{"compound": "GaAlNP", "space_group": "Pm", "system": "germanium at the nitrogen position (Ge_N) (next to 3 Al and 1 Ga), 1/8 substitution", "method": "PBEsol", "substitution energy [eV]": 2.12}
{"compound": "ZnAl(11-20) surface", "space_group": "R-3m", "system": "8.6 Å thick film", "method": "WC", "calculated band gap [eV]": 0.00}
{"compound": "Al3Ag", "space_group": "Pm-3m", "method": "MACE-MPA-0 (machine-learned potential)", "volume [Å³/atom]": 16.7}
{"compound": "HfZrS4", "space_group": "C2/m", "system": "two-dimensional crystal, 1L", "method": "r2SCAN+D3(BJ)", "calculated band gap [eV]": 1.54}
{"compound": "WN2(11-20) surface", "space_group": "P-6m2", "system": "4.3 Å thick film", "method": "r2SCAN", "surface energy [J/m2]": 3.72}
{"compound": "TiGeO4", "space_group": "Cmmm", "method": "PBEsol", "lattice constant a [Å]": 6.401, "lattice constant b [Å]": 6.428, "lattice constant c [Å]": 2.891, "density [g/cm³]": 5.150, "mean distance to the nearest neighbour [Å]": 1.912, "shortest distance between two atoms [Å]": 1.897}
{"compound": "SrPbTi2O6", "space_group": "P4mm", "system": "chlorine at the oxygen position (Cl_O) (4-fold site), doped with 16.7% chlorine", "method": "LDA+U", "net spin moment of the cell [μB]": 1, "largest spin moment on one atom [μB]": 0.874}
{"compound": "trirutile MgBi2O6", "experiment": "band gap 1.8 eV (powder, optical band gap)", "method": "LDA", "remark": "doubtful: the k-points may have missed a band edge, or a crossing of bands", "calculated band gap [eV]": 0.21}
{"compound": "rock-salt ScN", "space_group": "Fm-3m", "system": "neutral H interstitial, 32-atom cell", "method": "PBEsol", "largest shift of a host atom [Å]": 0.122}
{"compound": "WTi3C4", "space_group": "R-3m", "system": "zirconium at the titanium position (Zr_Ti) (site 2 of 2), 1/12 substitution", "method": "PET-OMAD-S (machine-learned potential)", "substitution energy [eV]": 0.48}
{"compound": "InAlN2", "space_group": "P3m1", "method": "PBE", "lattice constant a [Å]": 3.344, "lattice constant c [Å]": 10.96}
{"compound": "SnSiO4(100) surface", "space_group": "P-421m", "system": "6.7 Å thick film", "method": "HSE06@PBE", "electron affinity [eV]": 5.39}